Computed values

WSiO4 (I41md) / LDA / V/N: 9.2 Å3/atom
HfZr5Au2Ag intermetallic (Fmm2), +1.5% equibiaxial strain in (001) / r²SCAN / V/N: 21.2 Å3/atom
TlAlF4 (C2/c) / LDA / V/N: 12.7 Å3/atom; vs experimental value: TlAlF4 (P4/mmm): volume 13.87 Å³/atom (diffraction)
half-Heusler NiScSb / PBE / V/N: 19.0 Å3/atom
AgBi (P4/mmm) / PBEsol / V/N: 23.4 Å3/atom
Ga3PSb2 (P3m1), pressurized to 4.5 GPa / PET-OMat-S (machine-learned potential) / V/N: 24.9 Å3/atom
monoclinic CsHSO4, uniaxial strain ∥ [100]: -0.8% / PBEsol / V/N: 16.2 Å3/atom; vs experimental value: unstrained CsHSO4 (P21/c): volume 16.31 Å³/atom (diffraction)
hcp Al (P6_3/mmc) / PBEsol / V/N: 16.4 Å3/atom; vs experimental value: Al (Fm-3m): volume 16.41 Å³/atom (diffraction)